First-principles data

We ran r2SCAN+rVV10 on GaVO₂(OH)₂ (C2/m, monoclinic) and found that its shear modulus is 50 GPa and its Young's modulus is 133 GPa.
We ran DFT-r2SCAN on Cu₂ZnTiTe₄ (P4̄2m, tetragonal) and found that its shear modulus is 21 GPa and its Young's modulus is 50 GPa.
We ran DFT-r2SCAN on rock salt gallium(III) arsenide (Fm3̄m, cubic) and found that its shear modulus is 29 GPa and its Young's modulus is 79 GPa. Experiment gives GaAs (F-43m) a shear modulus of 46.6 GPa and a Young's modulus of 117 GPa.
When Ba3LaAlSiO8 (Pc) is calculated with DFT-r2SCAN, the shear modulus is 46 GPa and the Young's modulus is 114 GPa.